{"compound": "hcp Co", "space_group": "P6₃/mmc", "system": "(101̄0) face, 8.5 Å thick film", "method": "EAM (force field)", "surface energy per unit area [J/m²]": 2.38, "measured": "Co (β (HCP), P63/mmc): mean surface energy = 2.1 J/m²"}
{"compound": "LiSbO2", "space_group": "P4mm", "system": "sheet, 2 layers", "method": "rVV10", "average electron effective mass [m0]": 0.36}
{"compound": "WSeTe", "system": "Nb substituting for W in a sheet, 8.33% Nb", "method": "PBE", "remark": "doubtful: the k-mesh, or the interpolation on it, may be too coarse", "WF [eV]": 4.67}
{"compound": "Ir₂NiSi₆", "space_group": "C2/m", "system": "Ni_{Si}× (next to 2 Ir, 2 Ni and 6 Si), supercell of 36 atoms", "method": "PBEsol", "electronic DOS in a window of about ±0.4 eV centered on the Fermi energy [states/eV per atom]": 0.374}
{"compound": "Si2N2O", "space_group": "Cmc21", "system": "C substituting for N, 1 in 12", "method": "PBEsol", "a [angstrom]": 8.938, "cell parameter along the b axis [angstrom]": 5.549, "unit cell dimension c [angstrom]": 4.904, "average distance from the impurity site to the 3 nearest atoms [angstrom]": 1.812, "change in average atomic volume [%]": 1.437}
{"compound": "ordered AlP₀.₄As₀.₆", "space_group": "I4̄m2", "method": "r2SCAN", "enthalpy of formation [eV/atom]": -0.67}
{"compound": "Zr₂NbMoN₄", "space_group": "Pmm2", "system": "V_{Mo}×, supercell of 32 atoms", "method": "PBEsol", "electronic DOS in a window of about ±0.4 eV centered on the Fermi energy [states/eV per atom]": 0.388}
{"compound": "BaCuRuAs2", "space_group": "I-4m2", "system": "La substituting for Ba, 1 in 5", "method": "PET-OMat-S (machine-learned potential)", "substitutional energy [eV]": -0.11}
{"compound": "rosiaite (PbSb₂O₆)", "method": "LDA", "theoretical energy gap [eV]": 1.93, "measured": "band gap = 3.54 eV (powder, UV-vis diffuse reflectance)"}
{"compound": "GeBi₂Te₄", "system": "nanosheet, biaxially strained in-plane by +3%", "method": "HSE06@PBE", "remark": "doubtful: the step to a band edge, which was taken from another method's bands, may not hold here", "theoretical largest gap near EF [eV]": 0.428, "theoretical ε(lowest unoccupied) − ε(highest occupied) [eV]": 0.428}
{"compound": "Ga₂NAs", "space_group": "P3m1", "system": "(112̄0) face, 5.4 Å thick film", "method": "PBE", "surface energy per unit area [J/m²]": 0.29}
{"compound": "BiVC₂", "space_group": "P3m1", "method": "vdW-DF-cx", "remark": "doubtful: it includes the strain energy of another functional's geometry", "enthalpy of formation [eV/atom]": 0.82}